DFT results

With rigid-ion Morse (force field), we obtain for cubic BaTiO3 (#221) (+2% strain along [111], no Poisson relaxation) a strain energy E_s of 5.200 meV per atom and an axial stress under uniaxial loading (tensile positive) of 6.393 GPa. Calculations on rhombohedral CuBiTe2 (#166) (P = 3 GPa) with PET-OMAD-S (machine-learned potential) yield a volume of 24.5 A^3/atom. Calculations on a two-dimensional (2D) nanosheet of ordered TiCl1.5Br1.5 (+0.5% equibiaxial in-plane strain) with PBEsol yield a maximum local spin moment of 0.730 Bohr magnetons, a strain energy E_s of -0.111 meV per atom and a mean in-plane 2D stress (positive = tensile) of 0.195 N/m. With PET-OMat-S (machine-learned potential), we obtain for B31 NiSi (uniaxial strain ∥ [001]: -2%) a volume of 12.1 A^3/atom. In the lab, unstrained NiSi (Pnma) shows a volume of 12.15 Å³/atom (diffraction). With LDA, we obtain for a two-dimensional (2D) nanosheet of ZnO (remark: doubtful) a mean 2D Young's modulus of 61.92 N/m. Calculations on MgGeN2 (R3m) with GW (G0W0@PBEsol) yield a calculated band gap of 1.34 eV. In experiments on MgGeN2 (Pna21), the band gap is 4.28 eV (film, optical transmittance). Calculations on HfTaC2 (P2/m) (P4/mmm order) with PBE yield a volume of 11.8 A^3/atom. With PBEsol, we obtain for Th2AlH4 (I4/mcm) a formation energy of -0.51 eV atom⁻¹.